A-type Y2O3 in P-3m1 | PET-OMat-S (machine-learned potential) | average volume per atom: 14 Å^3/atom; vs measured: Y2O3 (Ia-3): volume 15.07 Å³/atom (298 K, diffraction)
CuAu-I ordered In₀.₅Ga₀.₅As | DFT (LDA) | average volume per atom: 25 Å^3/atom
ordered PdGe₀.₅Si₀.₅ in Pmn2₁, +0.75% (001) biaxial strain | MACE-MPA-0 (machine-learned potential) | average volume per atom: 16 Å^3/atom
Ti2CSi in Pmmn, at 3 GPa | DFT-PBEsol | average volume per atom: 13 Å^3/atom
O₃PbZr in Amm2, +0.8% (010) biaxial strain | DFT (LDA) | average volume per atom: 14 Å^3/atom; vs measured: unstrained O3PbZr (Amm2): volume 14.36 Å³/atom (diffraction)
HfTa2ZrSi4 in Pmm2 | DFT-r2SCAN | average volume per atom: 17 Å^3/atom
NbS₄W in P-6m2, -0.5% (0001) biaxial strain | GFN1-xTB (tight binding) | average volume per atom: 17 Å^3/atom
BaCaCr2O6 in P4/mmm, no spin | DFT-PBEsol | average volume per atom: 11 Å^3/atom
CoO₆ScSr₃ in R-3c | PBE+U | average volume per atom: 13 Å^3/atom
Zn2SeTe in Pm, -2.25% biaxial strain in the (001) plane | DFT-PBEsol | average volume per atom: 24 Å^3/atom
HfN₃NbZr in Imm2 | SevenNet-0 (machine-learned potential) | average volume per atom: 12 Å^3/atom
AlBN2 in P-3m1 | rVV10 | average volume per atom: 11 Å^3/atom
AuPt in P-6m2, +0.75% (0001) biaxial strain | DFT-r2SCAN | average volume per atom: 17 Å^3/atom
ordered InP₀.₈₇₅As₀.₁₂₅ in R3, uniaxial strain ∥ [0001]: -3.6% | PBE+D4 | average volume per atom: 23 Å^3/atom
Mn₄N in P-43m | MACE-MPA-0 (machine-learned potential) | average volume per atom: 11 Å^3/atom; vs measured: Mn4N (Pm-3m): volume 11.57 Å³/atom (diffraction)
N₈TeWZn₆ in Pm, uniaxial strain ∥ [001]: +2.4% | SevenNet-l3i5 (machine-learned potential) | average volume per atom: 13 Å^3/atom